Simulation summary

1. Ga5Co2Sr (Immm, orthorhombic): DFT-LDA computed band gap 0.00 eV
2. ZrMoCN (R3m): DFT (PBEsol) formation energy -0.85 eV/atom
3. Ga5Sb3Se3 (Pmm2, orthorhombic): DFT (r2SCAN) density 5.098 g/cm³, mean distance to the nearest neighbour 2.478 Å, lattice constant a 4.166 Å, lattice constant b 12.42 Å, lattice constant c 5.984 Å, mean distance from the Sb site to its 4 nearest neighbours 2.629 Å
4. Al2CuCoRh2Ti2 (P-4m2, tetragonal): PBEsol+DMFT largest lasting moment of a d shell in the paramagnet 0.661 μB, largest instantaneous moment of a d shell 1.571 μB, mass enhancement of the quasiparticles 1.626
5. PtHfSr2O6 (Fm-3m, cubic), at p = 10 GPa: mTASK onset of strong absorption (10 per μm) 5.002 eV, reflectance at 589 nm 13.03 %, refractive index at 589 nm 2.130, extinction coefficient at 589 nm 0.000, refractive index at 193 nm 2.603, extinction coefficient at 193 nm 1.132
6. BiSb5Se6Te3 (P3m1, trigonal): TM (remark: doubtful: it includes the strain energy of another functional's geometry) formation energy -0.22 eV/atom
7. NiRu2Ti (I-4m2, tetragonal): DFT-LDA density of states within about 0.2 eV of the Fermi level 1.006 states/eV per atom, mean Fermi velocity 3.209 10⁵ m/s
8. Ag2Pt9Cr (P4/mmm, tetragonal), opposite spins on successive (110) layers: DFT (PBEsol) density 18.68 g/cm³, mean distance to the nearest neighbour 2.733 Å
9. Pt3Cu2IrMo2 (Pmm2, orthorhombic): v2-sregTM density of states within about 0.2 eV of the Fermi level 0.883 states/eV per atom
10. MgRaAsH (P3m1, trigonal): r²SCAN+SOC hole mass (harmonic mean over directions) 0.800 m_e
11. tetrapotassium cadmium hexachloride (R-3c, rhombohedral): hybrid DFT (HSE06) volume 29.6 Å³/atom; vs measured: volume 28.41 Å³/atom (diffraction)
12. C7Cl5N (Pc, monoclinic): rVV10 bulk modulus 13 GPa